{"compound": "Au", "space_group": "Fm-3m", "method": "PBEsol", "elastic stiffness coefficient c44 [GPa]": 36.37, "measured": "C44 42 GPa (cubic, single crystal, 296.5 K)"}
{"compound": "In6TeSSe4", "system": "ultrathin sheet, +3.2% uniaxial strain in its plane, at right angles to a shortest lattice vector, other dimensions held", "method": "PBE", "remark": "doubtful", "electron affinity [eV]": 4.59}
{"compound": "In2AlN3", "space_group": "P-3m1", "method": "PBE", "volume per atom [Å^3/atom]": 11.5}
{"compound": "cadmium tin magnesium oxide Cd2SnMgO4", "space_group": "Pmm2", "system": "+1.6% biaxial strain in the (001) plane, other dimensions held", "method": "PET-MAD-S 1.6 (machine-learned potential)", "elastic strain energy [meV per atom]": 4.728, "average of the two in-plane principal stresses (tension taken as positive) [GPa]": 2.963}
{"compound": "CaPbHfTiO6", "space_group": "Pm", "system": "at 12 GPa", "method": "HSE06", "remark": "doubtful: the cells may differ in a second way, such as a distortion that only some of them made, so their differences needn't come from the stated change", "calculated lowest direct band-gap energy E_dir [eV]": 4.132}
{"compound": "L10 PdPt", "method": "PBE", "electronic density of states near the Fermi level (within about 0.2 eV) [states/eV per atom]": 1.759, "⟨vF⟩ [10⁵ m/s]": 3.451}
{"compound": "CdZn4Se5", "space_group": "R3m", "method": "LDA", "calculated lowest direct band-gap energy E_dir [eV]": 0.654, "measured": "Cd0.2Zn0.8Se (alloy, zincblende, F-43m): band gap 2.37 eV (film, 300 K, spectroscopic ellipsometry)"}
{"compound": "ordered CdS0.5Se0.5", "space_group": "P-4m2", "system": "+1.5% biaxial strain in the (001) plane", "method": "PBE0@PBE", "calculated band gap [eV]": 2.30}
{"compound": "B2 RuAl", "space_group": "Pm-3m", "system": "+2.4% biaxial strain in the (001) plane, other dimensions held", "method": "MACE-MPA-0 (machine-learned potential)", "elastic strain energy [meV per atom]": 20.87, "average of the two in-plane principal stresses (tension taken as positive) [GPa]": 9.609}
{"compound": "ordered Ge0.25Si0.75", "space_group": "Pmn21", "system": "+1.5% biaxial strain in the (001) plane", "method": "LDA", "elastic strain energy [meV per atom]": 4.552, "average of the two in-plane principal stresses (tension taken as positive) [GPa]": 2.357}
{"compound": "calcium indium phosphide CaIn2P2", "space_group": "P63/mmc", "method": "RPBE", "remark": "doubtful", "average electron effective mass [m0]": 0.24}
{"compound": "ordered W0.5Mo0.5N", "space_group": "Pmm2", "system": "-0.5% uniaxial strain along [001]", "method": "PBE", "volume per atom [Å^3/atom]": 10.3}